PET-OMAD-S+D3(BJ) (machine-learned potential) gives monoclinic Mg₂ClI₃ (Pm) a volume of 28.9 Å³ per atom.
r2SCAN predicts that tetragonal Ac₄Se₃SBr₄ (I4̄2m) has a static permittivity of 12.9.
AK13 gives orthorhombic MgZnSe₂ (Pna2₁) a hole mass (harmonic mean over directions) of 0.675 m_e.
PBEsol predicts that rhombohedral LaBN₂ (R3̄m) (-2.25% biaxial strain parallel to (101̄0), zero out-of-plane strain) has a theoretical smallest direct gap of 3.139 eV.
BLYP predicts that Ti4CuAl3 (P3m1) has a density of states within about 0.2 eV of the Fermi level of 0.878 states/eV per atom.
PBEsol gives Nb2W2TiC5 (P3m1) a density of states within about 0.2 eV of the Fermi level of 0.539 states/eV per atom.
HSE06 predicts that La3PAs2 (Immm) has an energy of formation of -1.81 eV per atom.
PBEsol predicts that monoclinic MgAuZn (Pm) has a volume of 16.3 Å³ per atom.
N12 gives monoclinic LuYTa₂O₈ (P2) a mean electron mass of 1.99 electron masses.
PET-OMAD-S (machine-learned potential) gives tetragonal Mg₂SeTe (I4̄2d) a shear modulus (Hill average) of 10.40 GPa, a Young's modulus (Hill average) of 28.59 GPa, an elastic constant C11 of 46.00 GPa, an elastic constant C12 of 33.95 GPa, an elastic constant C13 of 34.15 GPa and an elastic constant C33 of 44.83 GPa.
LDA gives trigonal Mg₂Cd₃HgSe₆ (P3m1) an energy of formation of -0.68 eV per atom.
PBEsol gives triclinic Pt₂IBr₃ (P1) ((001) biaxial strain, ε = -2%) an energy relative to the unstrained cell of 1.489 meV/atom and a mean in-plane stress, positive in tension of -0.439 GPa.
LDA predicts that trigonal Al₄Se₃SCl₄ (P3m1) has an energy of formation of -1.30 eV per atom.
PBEsol predicts that monoclinic Ba₂MgO₂Cl₂ (C2/m) has an energy of formation of -2.57 eV per atom.
revPBE0 gives N (C2/c) a theoretical smallest direct gap of 10.56 eV. Experiment gives N2 (Pa-3) an optical gap of 8.5 eV (film, 6 K, VUV absorption).
HSE06 predicts that cubic SrCaSc₄O₈ (F4̄3m) ((110) biaxial strain, ε = +2.25%) (remark: without LO-TO splitting) has a top optical phonon of 633 cm⁻¹.